First-principles data

| crystal | space group | case | theory | remark | VBM depth below vacuum [eV] | experiment |
|---|---|---|---|---|---|---|
| LaAlH6 | R-3m | (11-20) surface, film thickness 9.7 Å | DFT-PBEsol | - | 5.21 | - |
| GaTaC2 | R3m | (11-20) surface, film thickness 6.9 Å | DFT-PBEsol | - | 4.26 | - |
| zincblende ZnSe | F-43m | (110) surface, film thickness 9.8 Å | DFT (LDA) | - | 5.79 | ionisation energy = 6.82 eV ((110) face) |
| Ga3AlAs4 | Cm | (010) surface, 8.2 Å film | DFT-PBE | - | 5.08 | - |
| SrMg2Bi2 | P-3m1 | (11-20) surface, 7.3 Å film | HSE06@PBE | - | 4.42 | - |
| GaSb-I | - | (110) surface, film thickness 8.6 Å | DFT (LDA) | - | 4.70 | ionisation energy = 4.76 eV (single crystal, (110) face, photoelectric threshold) |
| Hg3AsSe4I | P63mc | sheet, 1 layer | PBE+D3(BJ) | doubtful | 5.71 | - |
| GeBiSbTe4 | R3m | freestanding sheet, 2-layer-thick film | rev-vdW-DF2 | doubtful | 4.84 | - |
| C40 CrSi2 | P6222 | (0001) surface, 10.5 Å film | DFT-HSE06 | - | 4.21 | - |
| PbCaH4 | Pmn21 | (100) surface, 9.0 Å film | DFT-r2SCAN | - | 3.37 | - |
| Tl2O | R-3m | freestanding sheet, 3-layer-thick film | r2SCAN+D3(BJ) | - | 4.92 | - |
| MgGeO3 ilmenite | - | (11-20) surface, film thickness 9.8 Å | DFT-PBE | - | 6.91 | - |
| CoBr2 | - | freestanding sheet | MS2 | - | 6.49 | - |
| ordered PbS0.5Se0.5 | R-3m | (11-20) surface, film thickness 8.6 Å | DFT-HSE06 | - | 5.09 | - |
| BaNCSCl | P21/m | (010) surface, film thickness 4.6 Å | HSE06@PBE | - | 7.19 | - |
| Bi3SbTe6 | Cm | freestanding sheet, thickness 1 layer | DFT-HSE06 | - | 5.55 | - |
| Cd3S2Se | Imm2 | (010) surface, film thickness 12.6 Å | DFT-PBEsol | - | 5.77 | - |
| Sr2PbO4-type Cd2SnO4 | - | (010) surface, film thickness 14.9 Å | DFT-PBEsol | - | 5.93 | - |
| monoclinic InGaO3 | C2/m | (001) surface, 11.8 Å film | DFT-PBEsol | - | 6.57 | - |
| YScN2 | - | (110) film, about 10 Å thick ({100} on the underlying cubic axes), with Ga for the outermost Y | revTPSS | - | 4.71 | - |
| TiWO5 | Pmn21 | (100) surface, film thickness 9.5 Å | HSEsol | - | 7.65 | - |
| BN | P-6m2 | sheet, 4 layers | DFT-PBEsol | doubtful | 5.94 | - |
| alpha-LiSiNO | - | (100) surface, film thickness 10.5 Å | DFT-PBEsol | - | 6.02 | - |
| ordered K0.5Na0.5H | - | slab cut parallel to the (110) plane, t_film ≈ 10 Å, surface ∥ parent {100}_cubic, outermost K → Rb | DFT (LDA) | - | 3.27 | - |
| 4H-SiC | - | (10-10) surface, H-passivated thin film, t = 10.7 Å | DFT (LDA) | - | 5.15 | - |
| wurtzite AlP | - | (10-10) surface, film thickness 13.4 Å | PBE+D3 | - | 5.69 | - |
| ilmenite CdSnO3 | R-3 | (0001) surface, 19.7 Å film | DFT (LDA) | - | 6.67 | - |
| ordered Ba0.5Sr0.5Ti0.5Hf0.5O3 | I-4 | (100) surface, film thickness 11.4 Å | DFT-PBEsol | - | 6.10 | - |
| MgC2 | I4/mmm | (001) surface, film thickness 8.4 Å | HSE06@PBE | - | 7.70 | - |
| rock-salt ZnO | Fm-3m | (110) surface, 6.0 Å film | DFT-PBEsol | - | 5.26 | ZnO (P63mc): ionisation energy = 7.82 eV (photothreshold) |
| Al2AsSb | P3m1 | (11-20) surface, 10.4 Å film | PBE+D3 | - | 5.05 | - |
| ordered Sn0.5Si0.5O2 | I-4 | (100) surface, film thickness 13.1 Å | DFT-PBEsol | - | 8.09 | - |